Compound  Space group  Case  Method  Result  measured
ZnInAsTe  R3m  on the lattice of ZnInAsSe  TASK  calculated band gap E_g 1.5 eV  -
BN  F-43m  +1% biaxial strain in the (111) plane  DFT (LDA)  energy difference ΔE with respect to the unstrained lattice 3.870 meV/atom; direction-averaged in-plane stress σ_ip (positive for tension) 10.57 GPa  -
AlYCO  R-3m, #166  -  DFT-PBEsol  B_0 163 GPa  -
wurtzite indium mononitride  -  -4.5% biaxial strain parallel to (10-10)  DFT-PBEsol  cell volume per atom 15 Å3/atom  unstrained InN (P63mc): volume = 15.39 Å³/atom (diffraction)
CdLi2I4  C2/m, #12  -  DFT-PBEsol  hole eff. mass (directional harmonic avg.) 0.991 m_e; G_Hill 5.90 GPa; Young's modulus E in the Hill approximation 15.72 GPa; ν (Hill average) 0.331; polycrystalline longitudinal sound velocity 2.256 km/s  -
Ir5Re  Cmmm, #65  +1.5% biaxial strain parallel to (001)  DFT-r2SCAN  lowest optical phonon frequency at Γ (imaginary shown as negative) 86.81 1/cm  -
In2Ca2S5  P-3m1, #164  under biaxial strain of +1.6% in the (0001) plane, other dimensions fixed  r2SCAN+D3(BJ)-ATM  energy difference ΔE with respect to the unstrained lattice 4.597 meV/atom; direction-averaged in-plane stress σ_ip (positive for tension) 1.784 GPa  -
BiNbHf2  P4/mmm, #123  -  DFT-PBEsol  density of states within about 0.2 eV of the Fermi energy 0.623 states/eV per atom; average Fermi velocity 4.515 10⁵ m/s; G_Hill 64.36 GPa; Young's modulus E in the Hill approximation 164.9 GPa; elastic stiffness c11 203.2 GPa; elastic stiffness c12 99.88 GPa  -
beta-gallium mononitride  -  +1.2% biaxial strain parallel to (110)  GFN1-xTB (tight binding)  cell volume per atom 13 Å3/atom  unstrained GaN (P63mc): volume = 11.52 Å³/atom (diffraction)
Sr2MnO2F2  I4/mmm  on the lattice of Sr2CuO2F2  BLYP+SOC  density of states within about 0.2 eV of the Fermi energy 0.336 states/eV per atom; maximum local spin moment 3.013 Bohr magnetons; maximum absolute site-resolved orbital moment m_orb 0.034 Bohr magnetons  -
InLuC3N6  R3, #146  -  DFT (LDA)  electron effective mass 0.71 m_e  -
CuMoV2  P4/nmm, #129  -  DFT-PBEsol  B_0 211 GPa  -
gallium orthovanadate  Cmcm, #63  -  PBEsol+U  calculated lowest direct bandgap 3.544 eV  -
Pd9AlMn2  P-3m1, #164  -  r2SCAN+rVV10  cell volume per atom 15 Å3/atom  -
HgCs2Se  Fm-3m, #225  -  DFT-PBEsol  B_0 16 GPa  -
Mg4Hg2TeS5  P1  -  PET-OMAD-S (machine-learned potential)  G_Hill 15.17 GPa; Young's modulus E in the Hill approximation 41.48 GPa; maximum zone-centre phonon frequency ω_max of the modelled cell 356.9 1/cm; excess enthalpy over a mechanical mixture of Cc Mg2HgTe3 and Cc Mg2HgS3 25.07 meV/atom; ν (Hill average) 0.367; polycrystalline longitudinal sound velocity 4.061 km/s  -